Calculated properties

PET-MAD-S 1.6+D3(BJ) (machine-learned potential) run on GaS [R-3m], -1% uniaxial strain along [1-100] finished: average volume per atom = 21.3 Å³/atom; vs measured: unstrained GaS (P63/mmc): volume 21.57 Å³/atom (diffraction)
PBEsol run on HfNb2Mo3N6 [P3m1] finished: average volume per atom = 10.3 Å³/atom